DFT results

NiAs-type NbS, -1% uniaxial strain along [1-100] by r²SCAN (remark: without LO-TO splitting) => highest zone-center phonon frequency 380 cm⁻¹
AsTe2Y3 [P-3m1], +1.5% biaxial strain in the (0001) plane, other dimensions held by PBEsol (remark: without LO-TO splitting) => highest zone-center phonon frequency 203 cm⁻¹
MgCl2 (magnesium chloride) [P63mc] by r²SCAN+D3(BJ) (remark: without LO-TO splitting) => highest zone-center phonon frequency 405 cm⁻¹
C2F6O3 [P-1], at 6 GPa by r²SCAN+D3(BJ) (remark: without LO-TO splitting) => highest zone-center phonon frequency 1306 cm⁻¹
ScIn2AlN4 [P2/m] by r²SCAN (remark: without LO-TO splitting) => highest zone-center phonon frequency 659 cm⁻¹
Ba2RuInO6 (barium ruthenium indium oxide) [Fm-3m], +1.5% biaxial strain in the (111) plane, other dimensions held by PBEsol (remark: not the ground state; without LO-TO splitting) => highest zone-center phonon frequency 725 cm⁻¹
PtS4Se2Te2Ti3 [P1] by rVV10 (remark: without LO-TO splitting) => highest zone-center phonon frequency 357 cm⁻¹
K3RbCu2Sb2 (potassium rubidium copper antimonide) [Pm] by MACE-MPA-0 (machine-learned potential) (remark: without LO-TO splitting) => highest zone-center phonon frequency 238 cm⁻¹
NaY2AgSe4 (sodium yttrium silver selenide) [P2/m], -3% uniaxial strain along [010], other dimensions held by r²SCAN (remark: without LO-TO splitting) => highest zone-center phonon frequency 228 cm⁻¹
CaMoN2 (calcium molybdenum nitride) [P63/mmc] by PBEsol (remark: without LO-TO splitting) => highest zone-center phonon frequency 755 cm⁻¹
chalcopyrite As2CdGe, +1.5% uniaxial strain along [110] by PBEsol (remark: without LO-TO splitting) => highest zone-center phonon frequency 258 cm⁻¹ [measured: unstrained As2CdGe (I-42d): highest zone-centre phonon = 273.7 cm⁻¹ (room-temperature micro-Raman)]
Ag2Lu2O5Se2Sr3 [I4/mmm] by PBEsol (remark: without LO-TO splitting) => highest zone-center phonon frequency 706 cm⁻¹
As2In4PSb [R3m] by PET-OMAD-S (machine-learned potential) (remark: without LO-TO splitting) => highest zone-center phonon frequency 303 cm⁻¹
intermetallic Ti2TaNbCu8 [C2/m], -1% biaxial strain in the (010) plane by PBEsol (remark: without LO-TO splitting) => highest zone-center phonon frequency 310 cm⁻¹
V2S (vanadium sulfide) [P4/nmm] by HSE06+D3(BJ) (remark: without LO-TO splitting) => highest zone-center phonon frequency 437 cm⁻¹
Bi2In4PSb [I-4] by r²SCAN (remark: without LO-TO splitting) => highest zone-center phonon frequency 289 cm⁻¹
intermetallic YZrAl4 [F-43m] by PET-OMat-S (machine-learned potential) (remark: without LO-TO splitting) => highest zone-center phonon frequency 432 cm⁻¹
NaLaSn2O6 (sodium lanthanum tin oxide) [R3], on the lattice of NaLaTi2O6 by SevenNet-l3i5 (machine-learned potential) (remark: without LO-TO splitting) => highest zone-center phonon frequency 828 cm⁻¹
intermetallic Y3HfAl8 [P3m1] by PBEsol (remark: without LO-TO splitting) => highest zone-center phonon frequency 424 cm⁻¹
Br3Ca3P [Pm-3m] by r²SCAN+D3(BJ)-ATM (remark: without LO-TO splitting) => highest zone-center phonon frequency 234 cm⁻¹
BeCu2SnTe4 (beryllium copper tin telluride) [I-4], -1.6% uniaxial strain along [100] by MACE-MPA-0 (machine-learned potential) (remark: without LO-TO splitting) => highest zone-center phonon frequency 440 cm⁻¹
CaLa2Ga3 [P4/mmm], -2.4% uniaxial strain along [001] by r²SCAN (remark: without LO-TO splitting) => highest zone-center phonon frequency 186 cm⁻¹
SrBiAsO6 [P312] by PET-OMAD-S (machine-learned potential) (remark: without LO-TO splitting) => highest zone-center phonon frequency 630 cm⁻¹
Al3As4B2N [R3m] by r²SCAN (remark: without LO-TO splitting) => highest zone-center phonon frequency 694 cm⁻¹
AgAuAl2O4 [P-6m2] by PET-OMat-S (machine-learned potential) (remark: without LO-TO splitting) => highest zone-center phonon frequency 729 cm⁻¹
Cl3PZn3 [Pm] by r²SCAN (remark: without LO-TO splitting) => highest zone-center phonon frequency 413 cm⁻¹
BiGeTe3 [R-3], +4.5% uniaxial strain along [1-100], other dimensions held by PET-OMat-S+D3(BJ) (machine-learned potential) (remark: without LO-TO splitting) => highest zone-center phonon frequency 278 cm⁻¹
SrNiSi (strontium nickel silicide) [P4/nmm], -0.5% biaxial strain in the (001) plane by r²SCAN (remark: without LO-TO splitting) => highest zone-center phonon frequency 362 cm⁻¹
Tl2AlH5 (thallium aluminum hydride) [P4/mmm] by r²SCAN (remark: without LO-TO splitting) => highest zone-center phonon frequency 1487 cm⁻¹
MoSiGe [P3212], -0.75% biaxial strain in the (0001) plane by PET-MAD-S 1.6 (machine-learned potential) (remark: without LO-TO splitting) => highest zone-center phonon frequency 351 cm⁻¹
wurtzite ZnSe [P63mc], -4.5% biaxial strain in the (10-10) plane by PBEsol+D3(BJ) (remark: without LO-TO splitting) => highest zone-center phonon frequency 255 cm⁻¹ [measured: unstrained ZnSe (zinc blende, F-43m): highest zone-centre phonon = 205 cm⁻¹ (powder, 300 K, Raman scattering)]
AlNO4 [P21] by r²SCAN (remark: without LO-TO splitting) => highest zone-center phonon frequency 1109 cm⁻¹